| crystal | space group | system | theory | remark | ionisation energy [eV] | measured |
|---|---|---|---|---|---|---|
| (001) Al2Ge2O7 surface | C2/c, no. 15 | 13.7 Å film | PBEsol | - | 7.9 | - |
| indium monosulfide | - | ultrathin sheet | RPBE | - | 6.3 | - |
| carbon | - | Ge substitutional (Ge_C) in a sheet, 1 in 32 | r2SCAN+D3(BJ) | - | 4.7 | - |
| (001) rock-salt lead sulfide surface | - | 5.9 Å film | PBEsol | - | 4.4 | PbS (Fm-3m): ionisation energy = 5 eV (photoemission threshold) |
| HfZrSe4 | P21/m | sheet, 2 layers | MS2 | - | 5.7 | - |
| (11-20) CdZnTe2 surface | R3m, no. 160 | 4.5 Å film | PBE | - | 5.4 | - |
| (110) B3 aluminum phosphide surface | - | 7.7 Å film | PBE | - | 5.7 | - |
| indium monotelluride | P63/mmc, no. 194 | ultrathin sheet, 3 layers | r2SCAN | - | 5.1 | - |
| Janus SnSSe | P3m1, no. 156 | ultrathin sheet, 1 layer | r2SCAN+rVV10 | doubtful | 6.7 | - |
| Bi2SSeTe | - | ultrathin sheet | HSE06 | doubtful | 6.3 | - |
| ZrTiO4 | P2/c | (001) surface, 10.3 Å film | PBE | - | 6.2 | - |
| Ga4AlAs5 | I-4 | (100) surface, 13.5 Å film | PBE+D4 | - | 4.9 | - |
| (100) α-LiFeO2-type lithium indium oxide surface | - | 8.7 Å film | r2SCAN | - | 5.7 | - |
| (110) tin monosulfide surface | Pnma, no. 62 | 9.4 Å film | HSE06@PBE | - | 5.3 | SnS (Pnma): ionisation energy = 4.71 eV (single crystal, 300 K, XPS) |
| (110) sphalerite zinc selenide surface | - | 12.0 Å film | HSE06@PBE | - | 6.3 | ionisation energy = 6.82 eV ((110) face) |
| SnGeSSe3 | - | Al at the Ge position (Al_Ge) in a sheet, 25% Al | HSE06 | doubtful | 6.3 | - |
| InGaSeTe | P3m1, no. 156 | ultrathin sheet, 1 layer | PBE+D3(BJ) | doubtful | 5.4 | - |
| (110) zinc-blende SiGe surface | - | 21.8 Å film, hydrogen-capped | r2SCAN | - | 4.5 | - |
| MoSeTe | P-3m1, no. 164 | ultrathin sheet, 4 layers | PBE+D2 | - | 4.1 | - |
| (11-20) HgZnSeTe surface | P3m1, no. 156 | 10.8 Å film | PBEsol | - | 5.3 | - |
| B2CSe | R3m, no. 160 | ultrathin sheet, 1 layer | r2SCAN+rVV10 | doubtful | 4.3 | - |
| WSeTe | P63mc | sheet, 1 layer | HSE06 | doubtful | 4.9 | - |
| (110) 3C-gallium phosphide surface | - | 9.6 Å film | PBEsol | - | 5.3 | ionisation energy = 6.01 eV ((110) face) |
| (010) Ba3P4 surface | Fdd2, no. 43 | 18.3 Å film | HSE06@PBE | - | 3.2 | - |
| CdZnS2 | - | film, in (11-20) orientation,, about 8 Å thick (on the ordered crystal's own axes) | r2SCAN | - | 6.4 | - |
| scandium nitride | - | film, in (001) orientation,, about 9 Å thick, with Al for the outermost Sc | PBE | - | 5.4 | - |
| (110) sodium carbide surface | I41/acd, no. 142 | 9.5 Å film | PBEsol | - | 4.9 | - |
| gallium telluride | - | ultrathin sheet | BLYP | - | 4.9 | - |
| InSbTe3 | - | ultrathin sheet | vdW-DF-cx | doubtful | 5.3 | - |
| Bi2In2As3Br3 | Cm, no. 8 | ultrathin sheet, 1 layer | PBE+D3(BJ) | doubtful | 5.3 | - |
| (111) vacancy-ordered double perovskite rubidium hexachlorotitanate surface | - | 17.7 Å film | PBEsol | - | 6.7 | - |
| (0001) α-quartz germanium dioxide surface | P3221, no. 154 | 11.4 Å film | PBE+D3(BJ) | - | 8.2 | - |